- MgPdPt4Sb (P4/mmm): PBEsol + SOC electron–phonon coupling constant λ 0.21, percentage of the electron-phonon coupling constant λ from the three lowest branches 32 %, superconducting critical temperature T_c 0.00 K, superconducting critical temperature T_c (anisotropic calculation) 0.00 K, electronic specific heat coefficient γ including electron-phonon enhancement 7.7 mJ/(K² mol of formula units), spin-summed density of states at the Fermi energy 0.38 per eV per atom
- HfZrAl4 (F-43m): r2SCAN meta-GGA electron–phonon coupling constant λ 0.07, percentage of the electron-phonon coupling constant λ from the three lowest branches 26 %, superconducting critical temperature T_c 0.00 K, superconducting critical temperature T_c (anisotropic calculation) 0.00 K, electronic specific heat coefficient γ including electron-phonon enhancement 2.5 mJ/(K² mol of formula units), spin-summed density of states at the Fermi energy 0.17 per eV per atom
- Hf2Al (I4/mcm): r2SCAN meta-GGA electron–phonon coupling constant λ 0.55, percentage of the electron-phonon coupling constant λ from the three lowest branches 38 %, superconducting critical temperature T_c 1.4 K, superconducting critical temperature T_c (anisotropic calculation) 1.7 K, McMillan superconducting critical temperature 1.6 K, Tc (Allen-Dynes) 1.6 K
- LaAu2Si2 (I4/mmm): PBEsol + SOC electron–phonon coupling constant λ 0.33, percentage of the electron-phonon coupling constant λ from the three lowest branches 31 %, superconducting critical temperature T_c 0.00 K, superconducting critical temperature T_c (anisotropic calculation) 0.00 K, electronic specific heat coefficient γ including electron-phonon enhancement 4.4 mJ/(K² mol of formula units), spin-summed density of states at the Fermi energy 0.28 per eV per atom
- Zr3NiO (Cmcm): r2SCAN meta-GGA electron–phonon coupling constant λ 0.64, percentage of the electron-phonon coupling constant λ from the three lowest branches 35 %, superconducting critical temperature T_c 2.9 K, superconducting critical temperature T_c (anisotropic calculation) 3.2 K, McMillan superconducting critical temperature 3.3 K, Tc (Allen-Dynes) 3.4 K
- ErNi2Ge2 (I4/mmm): r2SCAN meta-GGA electron–phonon coupling constant λ 0.47, percentage of the electron-phonon coupling constant λ from the three lowest branches 46 %, superconducting transition temperature neglecting 4f magnetic moments 0.61 K, T_c (anisotropic gap, no 4f moments) 0.72 K, McMillan superconducting critical temperature in the absence of 4f moments 0.71 K, superconducting transition temperature from the Allen–Dynes equation without 4f moments 0.72 K
- CsCl-type HfRu: PBEsol + SOC electron–phonon coupling constant λ 0.12, percentage of the electron-phonon coupling constant λ from the three lowest branches 37 %, superconducting critical temperature T_c 0.00 K, superconducting critical temperature T_c (anisotropic calculation) 0.00 K, electronic specific heat coefficient γ including electron-phonon enhancement 1.0 mJ/(K² mol of formula units), spin-summed density of states at the Fermi energy 0.20 per eV per atom
- Hf (hafnium metal) (P63/mmc): r2SCAN meta-GGA electron–phonon coupling constant λ 0.80, percentage of the electron-phonon coupling constant λ from the three lowest branches 28 %, superconducting critical temperature T_c 4.5 K, superconducting critical temperature T_c (anisotropic calculation) 4.7 K, McMillan superconducting critical temperature 4.6 K, Tc (Allen-Dynes) 4.8 K [lab value: Hf (hcp, P63/mmc): electron–phonon coupling constant = 0.41 (by McMillan's formula, from Tc and Debye temperature with mu* = 0.17); Hf (hexagonal, P63/mmc): superconducting temperature = 0.13 K]
- Hf2Ag (I4/mmm): PBEsol + SOC electron–phonon coupling constant λ 0.22, percentage of the electron-phonon coupling constant λ from the three lowest branches 59 %, superconducting critical temperature T_c 0.00 K, superconducting critical temperature T_c (anisotropic calculation) 0.00 K, electronic specific heat coefficient γ including electron-phonon enhancement 3.6 mJ/(K² mol of formula units), spin-summed density of states at the Fermi energy 0.42 per eV per atom
- B20 TcSi: r2SCAN meta-GGA electron–phonon coupling constant λ 0.57, percentage of the electron-phonon coupling constant λ from the three lowest branches 32 %, superconducting critical temperature T_c 2.9 K, superconducting critical temperature T_c (anisotropic calculation) 3.0 K, McMillan superconducting critical temperature 3.2 K, Tc (Allen-Dynes) 3.3 K
- Nb2CAs MAX phase: r2SCAN meta-GGA electron–phonon coupling constant λ 0.44, percentage of the electron-phonon coupling constant λ from the three lowest branches 18 %, superconducting critical temperature T_c 1.0 K, superconducting critical temperature T_c (anisotropic calculation) 1.0 K, McMillan superconducting critical temperature 1.2 K, Tc (Allen-Dynes) 1.2 K [lab value: superconducting temperature = 2 K (roughly)]
- MgRu6P4 (P-6m2): r2SCAN meta-GGA electron–phonon coupling constant λ 0.41, percentage of the electron-phonon coupling constant λ from the three lowest branches 40 %, superconducting critical temperature T_c 0.36 K, superconducting critical temperature T_c (anisotropic calculation) 0.37 K, McMillan superconducting critical temperature 0.44 K, Tc (Allen-Dynes) 0.45 K